| Compound | Space group | Case | expt. | Method | Remark | Volume [Å³ per atom] |
|---|---|---|---|---|---|---|
| NbS3-I | P-1 | - | - | rev-vdW-DF2 | - | 19.0 |
| CsCl-type BiTh | - | - | - | PBEsol | - | 29.3 |
| Ni$_{3}$Ir$_{2}$CoSi$_{6}$ | P4mm, No. 99 | - | - | PBEsol | - | 12.1 |
| weberite-type NbLa$_{3}$O$_{7}$ | Pnma, No. 62 | - | volume 14.94 Å³/atom (diffraction) | r2SCAN | - | 15.1 |
| SeS | P1, No. 1 | +2% (001) biaxial strain | - | PET-MAD-S 1.6+D3(BJ) (machine-learned potential) | doubtful: it relaxed to a cell whose proportions differ from the given one's by over 8% | 27.7 |
| TiNi | P31m, No. 157 | ε_[0001] = -1%, uniaxial | unstrained TiNi (P21/m): volume 13.68 Å³/atom (diffraction) | EAM (force field) | doubtful | 14.1 |
| Ag5Au2 | C2/m | - | - | EAM (force field) | - | 17.0 |
| WO$_{3}$ | P-42$_{1}$m, No. 113 | - | WO3 (P21/c): volume 13.22 Å³/atom (diffraction) | SOGGA11 | - | 14.4 |
| UPt2Ge2 | P4/nmm | - | - | PET-OMat-S (machine-learned potential) | - | 18.8 |
| SnPb$_{3}$Te$_{4}$ | C2/m, No. 12 | -1% (001) biaxial strain | - | CHGNet 0.3.0 (machine-learned potential) | - | 34.7 |
| BaSr3Zr4O12 | P-42m | +0.5% biaxial strain in the (001) plane | - | PET-OMAD-S (machine-learned potential) | - | 14.0 |
| C$_{4}$H$_{4}$Cl$_{2}$ | P-1, No. 2 | - | - | HSE06+D3 | - | 13.9 |
| Ni$_{2}$Pt$_{5}$Co$_{2}$Pd | P2/m, No. 10 | - | - | HSE06 | - | 14.2 |
| Mo$_{2}$V$_{7}$ | C2/m, No. 12 | +1.5% (100) biaxial strain | - | r2SCAN | - | 14.0 |
| VPtS2Te2 | P2/m | - | - | vdW-DF-cx | - | 21.8 |
| Ti4MoWSe2Te10 | Cm | - | - | r2SCAN+rVV10 | - | 26.1 |